La4 O12 Ti3 [R-3] was studied in GW (G0W0 from r2SCAN), where its computed smallest direct band-gap energy Eg,dir equals 4.68 eV, its computed Eg (with SOC) equals 4.66 eV and its computed spin-orbit-corrected direct band-gap energy equals 4.66 eV. When La4 O12 Ti3 (R-3) is measured, the band gap is 3.95 eV (powder, diffuse reflectance onset).
Within r2SCAN+SOC, Co3 Fe1 Ti2 [R-3m] is found to have a magnetocrystalline anisotropy coefficient of 0.31 MJ/m³, a magnetic anisotropy energy (MAE) of 0.037 meV per magnetic atom, an anisotropy field of 1.1 T, a magnetic hardness parameter of 0.88 and an upper bound on (BH)_max of 102 kJ/m³.